[PBE0@PBE] lanthanum gallate (P6₃/mmc, #194): calculated E_g^dir = 4.788 eV [experiment: LaGaO3 (orthorhombic perovskite, Pnma): band gap = 4.4 eV]
[LDA] cubic SrTiO3 (Pm-3m): calculated E_g^dir = 2.095 eV [experiment: smallest direct gap = 3.75 eV (cubic perovskite)]
[HSE06@PBE] Bi2Te3 (R-3m): calculated E_g^dir = 0.535 eV [experiment: smallest direct gap = 0.18 eV]
[PBE] copper aluminum fluoride (CuAlF₄) (Cmmm, #65), at 2 GPa: calculated E_g^dir = 0.625 eV
[HSE06@PBE] Al2SeS, sheet, -1% biaxial strain in its plane: calculated E_g^dir = 3.494 eV
[PBE] bismuth aluminum oxide (BiAlO₃) (R3m, #160), (0001)-plane biaxial strain: -3%, cell clamped out of plane: calculated E_g^dir = 2.863 eV
[revPBE] Al₂CS (P3m1, #156): calculated E_g^dir = 2.201 eV
[HSE06@PBE] alumotantite (aluminium tantalate), uniaxial [010] strain of -2%: calculated E_g^dir = 5.447 eV
[PBE0@PBE] tetragonal hafnia: calculated E_g^dir = 7.276 eV [experiment: HfO2 (monoclinic, P21/c): smallest direct gap = 5.61 eV (powder, 300 K, diffuse reflectance)]
[r2SCANh] HfGe₂SiO₈ (Pm, #6), ε_biax = +0.8% in the (001) plane: calculated E_g^dir = 3.406 eV
[GW (G₀W₀@PBEsol)] HfSn₃S₂Se₆ (P3m1, #156), ε_biax = +1.6% in the (0001) plane: calculated E_g^dir = 1.467 eV
[LDA] SnSiS₂Se₂, sheet (remark: doubtful: the gap is so narrow that the bands may be crossed or inverted): calculated E_g^dir = 0.599 eV
[LDA] 2H-tin(IV) sulfide (P3̄m1, #164), ε_biax = +1.6% in the (0001) plane: calculated E_g^dir = 1.055 eV [experiment: unstrained SnS2 (CdI2 type, P-3m1): smallest direct gap = 2.88 eV (single crystal, forbidden direct transitions, optical absorption)]
[AM05] lanthanum lutetium oxide (P3̄m1, #164), at 3 GPa: calculated E_g^dir = 3.151 eV [experiment: LaLuO3 (perovskite, Pnma) at ambient pressure: optical gap = 5.6 eV]
[HSE06] GeSnS₂Se₂, sheet: calculated E_g^dir = 1.107 eV
[PBEsol] ordered Zr₀.₂₅Hf₀.₇₅O₂ (C222, #21), ε_biax = +1% in the (010) plane: calculated E_g^dir = 4.112 eV
[HSE06@PBE] lithium hafnium oxide (Li₈HfO₆) (R3̄, #148), (0001)-plane biaxial strain: +3.6%, cell clamped out of plane: calculated E_g^dir = 6.749 eV
[PBEsol] SrCl2 (Pnnm), on the lattice of CaCl2: calculated E_g^dir = 5.448 eV [experiment: unstrained SrCl2 (Fm-3m): band gap = 7.5 eV (Cl K and L2)]
[r2SCAN] scandium yttrium aluminum nitride (Sc₂Y₂AlN₅) (C2/m, #12): calculated E_g^dir = 1.530 eV
[r2SCAN] cubic cadmium telluride: calculated E_g^dir = 1.156 eV [experiment: band gap = 1.43 eV (zincblende, 298 K)]
[PBE0@PBE] SnSiO4 (Cmmm), -1.6% uniaxial strain along [100]: calculated E_g^dir = 4.917 eV
[HSE06] ZrPdSn intermetallic (F4̄3m, #216), ε_biax = +1.5% in the (111) plane: calculated E_g^dir = 1.320 eV
[HSE06@PBE] Rb3Ta2NbO9 (P-3m1), on the lattice of K3Ta2NbO9: calculated E_g^dir = 3.902 eV
[LDA] ordered Ga₀.₇₅Al₀.₂₅N (P3m1, #156), at 5 GPa: calculated E_g^dir = 2.652 eV [experiment: Ga0.75Al0.25N (alloy, P63mc): band gap = 3.95 eV (film, 106 nm, 300 K, spectroscopic ellipsometry)]